Calculated properties

formula, space group, case, theory, average volume per atom [Å3/atom], experimental value
Cu3PS4, "Pmn21, No. 31", -, PET-OMAD-S (machine-learned potential), 16.7, volume = 17.52 Å³/atom (diffraction)
InSbSe3, "R3m, No. 160", under an applied pressure of 2 GPa, DFT (PBEsol), 23.5, -
alpha-Ga, -, -0.8% uniaxial deformation along [010], MACE-MPA-0 (machine-learned potential), 20.2, unstrained Ga (Cmce): volume = 19.59 Å³/atom (diffraction)
SnCd2GeO6, "R3, No. 146", under an applied pressure of 12 GPa, DFT (PBE), 11.0, -